DFT results

At the PBEsol level, Ga2Ir3Nb [C2/m] shows a volume of 14.8 Å³/atom.
According to r²SCAN+rVV10, Cd3Cs2S4 [Ccce] has a bulk modulus of 28 GPa.
At the r2SCAN level, the (312) surface of VMo7 [P4/mmm] shows a surface energy of 3.16 J/m2.
At the r²SCAN+rVV10 level, BSI [Pca2_1] shows a theoretical band gap of 2.31 eV.
According to the study of adsorption in HSE06+D4 (starting from r²SCAN's structures), SnAl2ZnAs4(102) surface [I-42m] has an adsorption energy of H by HSE06+D4 of -0.17 eV.
At the G0W0 with spin-orbit coupling level, BiLaOS2 [R-3m] shows a theoretical band gap of 1.47 eV. When BiLaOS2 (layered BiS2-type, P4/nmm) is measured, the band gap is 1.1 eV (ceramic, 300 K, ultraviolet photoemission).
According to r²SCAN+U, VNiNaO4(0001) surface [R-3] has an ionization energy of 5.79 eV.
At the r²SCAN+rVV10 level, Fr3C8 [R-3m] shows a net moment of 0.00 μB/atom.